TPSS run on L12 Fe₃Pt, [001] axis strained uniaxially by -1% finished: net spin moment = 2.1 Bohr magnetons per atom [experimental value: unstrained Fe0.75Pt0.25 (alloy, Fm-3m): saturation moment per atom = 2.27 μB (experiment)]
PET-OMat-S (machine-learned potential) run on monoclinic Mg₅Cd₂O₇ (No. 12), ε_biax = -2% in the (001) plane finished: energy relative to the unstrained structure = 7.739 meV per atom, mean biaxial stress (tension positive) = -5.855 GPa
GGA-PBE run on Sn₂Ge₂Se₅S₃, ultrathin sheet, both in-plane lattice constants changed by -1.2% finished: hole conductivity effective mass (directional harmonic mean) = 0.343 m₀
LDA run on Ti5C2N3 (I4/mmm), +3% uniaxial strain along [001] finished: density of states N(E) averaged over approximately E_F ± 0.2 eV = 0.359 states/eV per atom
PBEsol+U run on monoclinic NaAgCuF₄ (No. 7), +6.75% [010]/[001] shear strain (remark: doubtful) finished: effective mass of electrons = 2.22 m₀
GLLB-SC run on orthorhombic Ba₃ZrTi₂O₉ (No. 35) (remark: doubtful) finished: hole conductivity effective mass (directional harmonic mean) = 1.527 m₀
PET-OMat-S (machine-learned potential) run on monoclinic YInSi₂O₇ (No. 5), [001] axis strained uniaxially by -3% finished: mean atomic volume = 13 Å^3/atom
SevenNet-l3i5+D3(BJ) (machine-learned potential) run on o-phosphorus pentoxide finished: ΔH_f = -2.0 eV/atom [experimental value: formation enthalpy = -3096 kJ/mol for P4O10 (orthorhombic, 298 K)]
PBE0@PBE run on AgAuS (Cmcm), +1.5% biaxial strain in the (001) plane finished: computed minimum direct band gap = 1.943 eV
GGA-PBEsol run on tetragonal BaCaCr₂O₆ (No. 123), in the ferromagnetic phase finished: length of lattice vector a = 3.836 Å, cell parameter along the c axis = 7.545 Å, mass per unit volume = 5.645 g cm⁻³, mean nearest-neighbour (NN) spacing = 2.043 Å
r²SCAN run on monoclinic Ni₃Pd₃Sn₂ (No. 6) finished: density of states N(E) averaged over approximately E_F ± 0.2 eV = 0.494 states/eV per atom
GGA-PBE run on trigonal GaAlNAs (No. 156), [0001] axis strained uniaxially by +0.75% finished: length of lattice vector a = 3.552 Å, cell parameter along the c axis = 6.094 Å, mass per unit volume = 4.629 g cm⁻³, mean nearest-neighbour (NN) spacing = 2.112 Å, minimum first-shell coordination distance d_min of As = 2.350 Å, longest As–X distance (X = first-shell neighbor) = 2.518 Å